GFN1-xTB (tight binding) predicts that WMo3S4Se4 in P3m1 (under biaxial strain of +2% in the (0001) plane) (remark: doubtful: it relaxed to a cell whose proportions differ from the given one's by over 8%) has a V/N of 19.2 Å^3/atom.
SevenNet-0 (machine-learned potential) predicts that KCuVN2 in P-4m2 (ε_[110] = -2%, uniaxial) has a V/N of 15.0 Å^3/atom.
PBE gives PdCu2In3 in R3m (4 GPa) a V/N of 19.0 Å^3/atom.
PBE predicts that TaSiC2 in P63mc has a V/N of 12.5 Å^3/atom.
PBE predicts that ordered Mg0.8Zn0.2O in I4/mmm has a V/N of 9.7 Å^3/atom.
PET-OMat-S (machine-learned potential) predicts that HoPtSb in F-43m has a V/N of 23.9 Å^3/atom.
r2SCAN gives YSc2AlN4 in Cm (under biaxial strain of +1.5% in the (100) plane) a V/N of 11.9 Å^3/atom.
PBE gives Cu4Mg4AsP3 in P-43m a V/N of 17.0 Å^3/atom.
SevenNet-l3i5+D3(BJ) (machine-learned potential) predicts that ScZnInO4 in R3m (ε_[11-20] = -0.8%, uniaxial) has a V/N of 12.8 Å^3/atom.
PBEsol predicts that MgAl2S4 in Fd-3m has a V/N of 18.7 Å^3/atom. Measurements on MgAl2S4 (Pnma) find a volume of 19.10 Å³/atom (diffraction).
PBE predicts that SiGe in Fm-3m has a V/N of 18.0 Å^3/atom.
PET-OMat-S+D3(BJ) (machine-learned potential) predicts that YTaO4 in P21 (under biaxial strain of +2% in the (001) plane) has a V/N of 12.1 Å^3/atom. As measured, unstrained YTaO4 (P2/c) has a volume of 12.25 Å³/atom (diffraction).